Calculated properties

ordered SrZr0.5Ti0.5O3 (space group Amm2, orthorhombic)
functional: LDA
cell volume per atom: 12.8 Å^3/atom

Mn2Fe2PdNi3 (space group Pmmm, orthorhombic), -0.75% strain applied along the [010] axis
functional: MACE-MPA-0 (machine-learned potential)
cell volume per atom: 12.3 Å^3/atom

Mg3Ag4In (space group R-3m, rhombohedral)
functional: PBEsol
cell volume per atom: 18.0 Å^3/atom

α-tungsten silicide
functional: LDA
cell volume per atom: 13.1 Å^3/atom
expt.: volume = 13.48 Å³/atom (diffraction)

ordered Na0.25Li0.75H (space group Pmmm, orthorhombic)
functional: LDA
cell volume per atom: 9.0 Å^3/atom

InP (indium(III) phosphide) (space group R-3m, rhombohedral)
functional: PET-OMat-S+D3(BJ) (machine-learned potential)
cell volume per atom: 25.7 Å^3/atom
expt.: InP (F-43m): volume = 25.27 Å³/atom (diffraction)

Hf2CoNi2Si4 (space group Imm2), at 2.5 GPa
functional: PET-MAD-S 1.6 (machine-learned potential)
cell volume per atom: 15.0 Å^3/atom

TiAs (titanium monoarsenide) (space group P63/mmc, hexagonal), initial space group P63/mmc
functional: r2SCAN
cell volume per atom: 17.3 Å^3/atom

GeSi5 (space group P2/m, monoclinic), at 2 gigapascals
functional: Tersoff (force field)
cell volume per atom: 20.0 Å^3/atom

ilmenite-type LiNbO3 (space group R-3)
functional: MACE-MPA-0 (machine-learned potential)
cell volume per atom: 11.7 Å^3/atom
expt.: volume = 11.26 Å³/atom (diffraction)

ZrNb5 (space group P2/m, monoclinic), +1.5% strain applied along the [010] axis
functional: MACE-MPA-0 (machine-learned potential)
cell volume per atom: 19.0 Å^3/atom

KBiHf2O6 (space group Pmm2, orthorhombic), +3% strain applied along the [100] axis
functional: PET-OMat-S (machine-learned potential)
cell volume per atom: 14.6 Å^3/atom

ordered AlTa0.5Nb0.5O4 (space group Cm, monoclinic), (001) in-plane biaxial strain of -0.75%
functional: MACE-MPA-0+D3(BJ) (machine-learned potential)
cell volume per atom: 11.9 Å^3/atom

SiGe (space group Imm2), -1% biaxial strain in the (001) plane
functional: PBE
cell volume per atom: 21.7 Å^3/atom

GaBNP (space group P-6m2, hexagonal)
functional: PBE+D3(BJ)
cell volume per atom: 15.5 Å^3/atom

BaPb7Zn4S12 (space group Pm, monoclinic)
functional: PBE
cell volume per atom: 25.1 Å^3/atom